{"compound": "(11-20) rhombohedral Pb4SnTe5 surface", "space_group": "R-3m", "system": "9.1 Å slab", "method": "r2SCAN", "ionization energy [eV]": 4.8}
{"compound": "(100) tetragonal BaCuRuAs2 surface", "space_group": "I-4m2", "system": "6.2 Å slab", "method": "PBE", "surface energy [J/m²]": 0.7}
{"compound": "B2TaNbO8", "space_group": "I-4m2", "method": "LDA", "calculated widest gap near the Fermi level [eV]": 2.844, "calculated gap between filled and empty levels [eV]": 2.844}
{"compound": "CdHgS2", "space_group": "R3m", "system": "P substituting for S (next to 3 Cd and 1 Hg), 1 in 14", "method": "MACE-MPA-0 (machine-learned potential)", "substitution energy [eV]": 1.3}
{"compound": "BaAg2Ga", "space_group": "R-3m", "system": "(11-20) surface, 9.1 Å film", "method": "PBEsol", "work function [eV]": 3.4}
{"compound": "rhombohedral Ga4AlP5", "space_group": "R3m", "method": "PBEsol", "bulk modulus [GPa]": 86}
{"compound": "monoclinic Ga3Al5Sb3As5", "space_group": "Cm", "method": "PBE+D3", "remark": "doubtful: it includes the strain energy of another functional's geometry", "energy of mixing from Ga3Al5Sb8 and Ga3Al5As8 in the Cm structure [meV/atom]": 30.00}
{"compound": "InGaP2", "space_group": "Pmn21", "system": "Fe substituting for Ga, 1 in 8", "method": "r²SCAN+rVV10", "net spin moment of the cell [μB]": 5, "largest spin moment on one atom [μB]": 3.470}
{"compound": "(001) cubic PdTe2 surface", "space_group": "Pa-3", "system": "13.3 Å slab", "method": "PBE", "calculated band gap [eV]": 0.0, "experiment": "bulk PdTe2 (P-3m1): band gap 0 eV (a metal, no gap)"}
{"compound": "(11-20) 2H-LiNbS2 surface", "system": "5.0 Å slab", "method": "LDA", "remark": "doubtful: it includes the strain energy of another functional's geometry", "surface energy [J/m²]": 1.7}
{"compound": "(11-20) rhombohedral InAlPAs surface", "space_group": "R3m", "system": "8.2 Å slab", "method": "RPBE+D3", "electron affinity [eV]": 3.8}
{"compound": "ZnSiAsBi", "space_group": "R3m", "method": "WC", "calculated band gap [eV]": 0.0}
{"compound": "orthorhombic Cs2NiPd2Se4", "space_group": "Fmmm", "method": "SevenNet-0 (machine-learned potential)", "volume [Å³ per atom]": 30}
{"compound": "(100) orthorhombic SnSiO4 surface", "space_group": "Pmn21", "system": "8.9 Å slab", "method": "PBEsol", "electron affinity [eV]": 5.9}
{"compound": "lautite (CuAsS)", "space_group": "Pnma", "system": "(100) surface, 22.5 Å film", "method": "r2SCAN", "mean distance to the nearest neighbour [Å]": 2.259, "distance between the film's outermost nuclei [Å]": 20.93, "shortest distance between two atoms [Å]": 2.217}
{"compound": "orthorhombic Ca2Cu6P5", "space_group": "Fmmm", "system": "Cd_Ca, 1 in every 4 substituted", "method": "rev-vdW-DF2", "remark": "doubtful: it includes the strain energy of another functional's geometry", "substitution energy [eV]": 3.3}